{"formula": "WVTe4", "sg": "P-6m2, No. 187", "xc": "HSE06", "largest local spin magnetic moment μ_spin [μ_B]": 1.478}
{"formula": "MnO", "sg": "Cmc21", "case": "-3% biaxial strain in the (001) plane, other dimensions held", "observed": "unstrained MnO (Fm-3m): ordered moment 4.79 μB (for Mn)", "xc": "r2SCAN0", "largest local spin magnetic moment μ_spin [μ_B]": 4.199, "total energy per atom referenced to zero strain [meV/atom]": 20.71, "mean in-plane stress σ_∥ (positive = tensile) [GPa]": -8.836}
{"formula": "Ti2FeZn3", "sg": "R-3m, No. 166", "xc": "r²SCAN", "largest local spin magnetic moment μ_spin [μ_B]": 2.587}
{"formula": "Mg3VO4", "sg": "P2/c, No. 13", "case": "under biaxial strain of -3.6% in the (100) plane, other dimensions fixed", "xc": "mTASK", "largest local spin magnetic moment μ_spin [μ_B]": 2.650}
{"formula": "PdNiF6", "sg": "R-3, No. 148", "xc": "HSE06", "largest local spin magnetic moment μ_spin [μ_B]": 1.795}
{"formula": "RbBaAgVSe4", "sg": "I-4, No. 82", "xc": "HSE06", "largest local spin magnetic moment μ_spin [μ_B]": 1.104}
{"formula": "ZrTiV2O8", "sg": "P1, No. 1", "xc": "HSE06", "largest local spin magnetic moment μ_spin [μ_B]": 0.831, "formation energy referenced to the Pc phases of ZrVO4 and TiVO4 [meV/atom]": 10.72}
{"formula": "Co3Nb2O8", "sg": "P-1", "xc": "r²SCAN", "largest local spin magnetic moment μ_spin [μ_B]": 2.619}
{"formula": "GdGa3O6", "sg": "R3, No. 146", "case": "uniaxial strain ∥ [0001]: -1.2%", "xc": "MGGAC", "largest local spin magnetic moment μ_spin [μ_B]": 6.795}
{"formula": "HfV3O8", "sg": "Immm, No. 71", "xc": "HSE06", "largest local spin magnetic moment μ_spin [μ_B]": 0.885}
{"formula": "YCoF6", "sg": "R-3, No. 148", "xc": "HSE06", "largest local spin magnetic moment μ_spin [μ_B]": 3.343}
{"formula": "CoAg2SnSe4", "sg": "I-4, No. 82", "xc": "r²SCAN", "remark": "not the ground state", "largest local spin magnetic moment μ_spin [μ_B]": 2.372}
{"formula": "Na2MoOBr5", "sg": "I4mm, No. 107", "xc": "PBEsol+SOC", "remark": "not the ground state", "largest local spin magnetic moment μ_spin [μ_B]": 0.834, "magnitude of the largest atomic orbital magnetic moment [μ_B]": 0.015}
{"formula": "CoP2O6", "sg": "P-31m, No. 162", "xc": "r2SCAN+rVV10", "remark": "not the ground state", "largest local spin magnetic moment μ_spin [μ_B]": 2.691}
{"formula": "LiRuF6", "sg": "P312", "xc": "LDA", "largest local spin magnetic moment μ_spin [μ_B]": 1.483}
{"formula": "AgFe2IO6", "sg": "R3, No. 146", "xc": "vdW-DF2", "largest local spin magnetic moment μ_spin [μ_B]": 3.660}
{"formula": "MnTe", "sg": "Cmc2_1, No. 36", "case": "ε_biax = -1.2% in the (100) plane", "observed": "unstrained MnTe (NiAs type, P63/mmc): ordered moment 5 μB (for Mn)", "xc": "optB88-vdW+U+SOC", "largest local spin magnetic moment μ_spin [μ_B]": 4.481, "magnitude of the largest atomic orbital magnetic moment [μ_B]": 0.018}
{"formula": "Hf2SnVSe8", "sg": "P3m1, No. 156", "xc": "HSE06", "largest local spin magnetic moment μ_spin [μ_B]": 1.363}
{"formula": "Dy2O2Se", "sg": "P-3m1", "observed": "ordered moment 9 μB (for Dy, 1.5 K)", "xc": "HSE06", "largest local spin magnetic moment μ_spin [μ_B]": 4.912}
{"formula": "FeNO2F6", "sg": "Cmmm, No. 65", "case": "at 6 gigapascals", "xc": "MS1", "largest local spin magnetic moment μ_spin [μ_B]": 2.293}
{"formula": "BaRuFeO6", "sg": "P312, No. 149", "xc": "r²SCAN", "largest local spin magnetic moment μ_spin [μ_B]": 2.497}
{"formula": "CaMo2O4", "sg": "I4_1/amd, No. 141", "case": "uniaxial strain ∥ [100]: +2.4%", "xc": "r²SCAN", "largest local spin magnetic moment μ_spin [μ_B]": 1.681, "total energy per atom referenced to zero strain [meV/atom]": 5.893, "uniaxial stress σ (positive in tension) [GPa]": 6.568}
{"formula": "FeF4", "sg": "Cmmm", "xc": "rev-vdW-DF2", "remark": "not the ground state", "largest local spin magnetic moment μ_spin [μ_B]": 3.188}
{"formula": "Ba2SrRuO6", "sg": "R-3, No. 148", "xc": "HSE06", "remark": "not the ground state", "largest local spin magnetic moment μ_spin [μ_B]": 1.209}
{"formula": "Cu2NiSiO4", "sg": "P2/m", "case": "+1.6% uniaxial strain along [001], other dimensions held", "xc": "HLE17", "largest local spin magnetic moment μ_spin [μ_B]": 1.549}
{"formula": "Li4IrO4", "sg": "C2/m, No. 12", "xc": "vdW-DF-C09", "remark": "not the ground state", "largest local spin magnetic moment μ_spin [μ_B]": 1.606}
{"formula": "Ti6In2ON", "sg": "Fm-3m, No. 225", "xc": "WC", "remark": "doubtful: the smearing may have much effect on the result", "largest local spin magnetic moment μ_spin [μ_B]": 0.000}
{"formula": "spinel MgV2O4", "sg": "Fd-3m, No. 227", "case": "ε_biax = +3% in the (001) plane", "observed": "MgV2O4 (Fd-3m): ordered moment 0.47 μB (for V, the component along c, at a low temperature, by neutron diffraction, on a single crystal)", "xc": "HSE06", "remark": "not the ground state", "largest local spin magnetic moment μ_spin [μ_B]": 1.866}
{"formula": "FeVF6", "sg": "Fm-3m, No. 225", "xc": "PBEsol", "remark": "not the ground state", "largest local spin magnetic moment μ_spin [μ_B]": 3.751}
{"formula": "MnCoF6", "sg": "R-3", "xc": "r²SCAN", "remark": "not the ground state", "largest local spin magnetic moment μ_spin [μ_B]": 2.667}
{"formula": "Ba2IrNiO6", "sg": "Fm-3m, No. 225", "case": "under biaxial strain of +3% in the (001) plane, other dimensions fixed", "xc": "r2SCAN+rVV10", "largest local spin magnetic moment μ_spin [μ_B]": 1.756, "total energy per atom referenced to zero strain [meV/atom]": 21.97, "mean in-plane stress σ_∥ (positive = tensile) [GPa]": 8.377}
{"formula": "Ba2SmZrO6", "sg": "C2/m, No. 12", "xc": "HSE06", "largest local spin magnetic moment μ_spin [μ_B]": 4.320}